| formula | space group | method | energy of formation [eV per atom] | measured |
|---|---|---|---|---|
| Ni3Sn-type LaAl3 | P63/mmc | MS2 | -0.46 | formation enthalpy = -0.456 eV/atom (powder, direct calorimetry) |